Computed values

Sc6Ag4AlIn (I4/mmm, No. 139) | PET-OMat-S (machine-learned potential) | cell volume per atom: 20.6 Å^3/atom
Sc2RuNi (Fm-3m, No. 225) | LDA | cell volume per atom: 15.0 Å^3/atom
VW2MoSi8 (Cmmm, No. 65) | r²SCAN+SOC | cell volume per atom: 13.2 Å^3/atom
Sn9Si (I-4) | HSE06 | cell volume per atom: 33.4 Å^3/atom
CdHg3STe3 (Amm2, No. 38), -0.8% biaxial strain in the (001) plane | HISS | cell volume per atom: 31.9 Å^3/atom
TaNi (P4/nmm, No. 129), -0.75% biaxial strain in the (001) plane | LDA | cell volume per atom: 13.7 Å^3/atom
Ti2Pt2PbSi (P-4m2, No. 115) | r2SCAN | cell volume per atom: 18.8 Å^3/atom
Rb2MgSnSe4 (I-4, No. 82) | PET-OMAD-S (machine-learned potential) | cell volume per atom: 32.6 Å^3/atom
Zr2B (R3m, No. 160) | optB88-vdW | cell volume per atom: 16.9 Å^3/atom
plumbic chloride (C2/c, No. 15), at 4.5 GPa | HSE06+D3(BJ) | cell volume per atom: 23.9 Å^3/atom; vs expt.: PbCl4 (C2/c) at ambient pressure: volume = 30.40 Å³/atom (150 K, diffraction)
Au3Sn6BiSb2 (C2/m, No. 12), +1.5% uniaxial strain along [001] | HISS | cell volume per atom: 25.8 Å^3/atom
Ca2MgTe3 (P-3m1) | PBEsol | cell volume per atom: 29.4 Å^3/atom
Pd4Mo (R-3m, No. 166) | LAK | cell volume per atom: 16.1 Å^3/atom
K4SSe (P4/mmm) | PBEsol | cell volume per atom: 34.9 Å^3/atom
rhombohedral barium bismuthate, +1.6% uniaxial strain along [0001] | optB88-vdW | cell volume per atom: 17.5 Å^3/atom; vs expt.: unstrained BaBiO3 (R-3): volume = 16.52 Å³/atom (diffraction)
BaReN3 (Cmcm, No. 63) | PBEsol | cell volume per atom: 15.8 Å^3/atom
CsGaTe2 (C2, No. 5) | r2SCAN | cell volume per atom: 48.1 Å^3/atom; vs expt.: CsGaTe2 (C2/c): volume = 38.40 Å³/atom (diffraction)
Sc2ZrN3 (Immm, No. 71) | BEEF-vdW | cell volume per atom: 11.7 Å^3/atom
AlB4N5 (I-4m2) | r2SCAN | cell volume per atom: 6.7 Å^3/atom
Ti6HfAl (P-6m2), +1% biaxial strain in the (0001) plane | r²SCAN+SOC | cell volume per atom: 17.9 Å^3/atom
tetragonal germanium arsenide | PBEsol | cell volume per atom: 19.9 Å^3/atom
HfRuNiAl (F-43m, No. 216) | r2SCAN | cell volume per atom: 14.6 Å^3/atom
TaNb2Ag6In3 (Cmmm, No. 65) | PBEsol | cell volume per atom: 18.0 Å^3/atom
NiAgCu3 (Imm2), +1.5% biaxial strain in the (001) plane | r2SCAN | cell volume per atom: 12.5 Å^3/atom